## MoTiSi4 (#13)
BLYP results
average volume per atom: 14.8 Å³/atom

## BiMn3Na2O8 (#166)
r2SCAN results
largest single-site spin moment (m_max): 3.790 μB

## Ni4FeLa (#187)
PBEsol results
net magnetization: 0.63 μ_B/atom

## orthorhombic PdGe, -2.25% uniaxial deformation along [001]
PBE results
average volume per atom: 16.5 Å³/atom
experimental value: unstrained PdGe (Pnma): volume 15.75 Å³/atom (diffraction)

## tetragonal TiBaO3 (#99), +1% (001) biaxial strain
r2SCAN results
average volume per atom: 13.2 Å³/atom
experimental value: unstrained TiBaO3 (P4mm): volume 12.86 Å³/atom (diffraction)

## MgHg3S4 (Pm)
PBEsol results
average first-shell bond length around the S site: 2.511 Å

## Pt3HfSi4 (#6)
SCAN results
density of states N(E) averaged over approximately EF ± 0.2 eV: 0.447 states/eV per atom

## ordered Ge1.5Sn1.5N4 (#166)
PBE+D3(BJ) results
hole effective mass mh* harmonically averaged over directions: 0.717 m0

## ordered HfSi0.75Ge0.25 (#10), at 10 GPa
PBE results
calculated Eg: 0.00 eV

## ReMo3S4Se4 (#6), +2.4% (001) biaxial strain
r2SCAN+D3(BJ) results
unit-cell parameter a: 5.733 Å
b: 3.300 Å
lattice parameter c: 12.55 Å
crystallographic density Dx: 6.422 g/cc
avg. NN distance rNN: 2.440 Å
shortest Mo–X distance (X in the first shell): 2.397 Å

## Pb2Pd3Pt5Ge2 (#25), at 4.5 GPa
PET-OMat-S (machine-learned potential) results
average volume per atom: 17.3 Å³/atom

## ordered In0.25Al0.75N (#156)
GW (G0W0@PBE) results
calculated Eg: 2.59 eV